Simulation summary

Nb2ReAl (Fm-3m, No. 225) by PBEsol → ΔEf -0.09 eV atom⁻¹
SrMg2As2 (P-3m1, No. 164) by r2SCAN → ΔEf -1.16 eV atom⁻¹
silica (Cc, No. 9) by r²SCAN+rVV10 → ΔEf -3.03 eV atom⁻¹; vs observed: formation enthalpy -907.4 kJ/mol (298.15 K, assessed thermochemical data)
La3Y3Ir2 (P2_1/m, No. 11) by r2SCAN → ΔEf -0.55 eV atom⁻¹
WO(P2O7) (C2/m, No. 12) by r²SCAN+rVV10 → ΔEf -2.29 eV atom⁻¹
TlCuS (P4/nmm, No. 129) by r2SCAN → ΔEf -0.34 eV atom⁻¹; vs observed: formation enthalpy -88.31 kJ/mol (298 K, EMF of cells with a Cu+ solid electrolyte)
1T-TiSeS (P3m1, No. 156) by vdW-DF3-opt2 → ΔEf -1.28 eV atom⁻¹
PbW2O2Cl6 (Immm, No. 71) by r²SCAN+rVV10 → ΔEf -1.50 eV atom⁻¹
Pd2Cu2H (P4/mmm) by r2SCAN → ΔEf -0.09 eV atom⁻¹
NaCu4As2 (R-3m, No. 166) by r2SCAN → ΔEf -0.19 eV atom⁻¹
RbReO2Cl4 (Cm), no spin by r²SCAN+rVV10 → ΔEf -1.46 eV atom⁻¹
potassium peroxydicarbonate (C2/c, No. 15) by PBEsol → ΔEf -1.50 eV atom⁻¹
NaYI3 (P-6c2, No. 188) by r²SCAN+rVV10 → ΔEf -1.39 eV atom⁻¹
Ba2CaUO6 (Fm-3m, No. 225) by r2SCAN → ΔEf -3.37 eV atom⁻¹; vs observed: Ba2CaUO6 (perovskite type): formation enthalpy -3295.8 kJ/mol (298.15 K, solution calorimetry)
La2CoNiGa (Imm2, No. 44) by r2SCAN → ΔEf -0.30 eV atom⁻¹
Hg6TlIn4 (P4/mmm, No. 123) by r2SCAN → ΔEf 0.03 eV atom⁻¹
cesium silver antimony iodide (R-3, No. 148) by r²SCAN+rVV10 → ΔEf -0.95 eV atom⁻¹
Cr3GaN (P-4m2, No. 115) by r2SCAN → ΔEf -0.35 eV atom⁻¹
YCdSn3P5 (R3m, No. 160) by r2SCAN → ΔEf -0.30 eV atom⁻¹
Ag2Hg (Immm) by r2SCAN → ΔEf 0.03 eV atom⁻¹
Rh2AlSi2 (P-3m1, No. 164) by r2SCAN → ΔEf -0.72 eV atom⁻¹
PaP3 (P6_3/mmc, No. 194) by r2SCAN → ΔEf -0.77 eV atom⁻¹
MnNiP (P-62m) by r2SCAN → ΔEf -0.64 eV atom⁻¹
Tl2MgS2 (P-3m1) by r2SCAN → ΔEf -0.90 eV atom⁻¹
CsCuO (Imma) by r²SCAN+rVV10 → ΔEf -1.00 eV atom⁻¹
NaMgBi (Pnma, No. 62) by HSE06+D3 → ΔEf -0.52 eV atom⁻¹
NaLi(NO3)2 (Pc, No. 7) by r2SCAN → ΔEf -1.00 eV atom⁻¹
AgGeTaO5 (C2/c) by r2SCAN → ΔEf -2.07 eV atom⁻¹
TaSbO4 (P-1, No. 2) by r2SCAN → ΔEf -2.38 eV atom⁻¹
ordered Ba0.5Sr0.5Cd (Fm-3m, No. 225) by PBE → ΔEf -0.33 eV atom⁻¹
NbO2(CNO) (P1, No. 1) by r²SCAN+rVV10 → ΔEf -1.17 eV atom⁻¹
CsCdAs (P2_13, No. 198) by PBE → ΔEf -0.37 eV atom⁻¹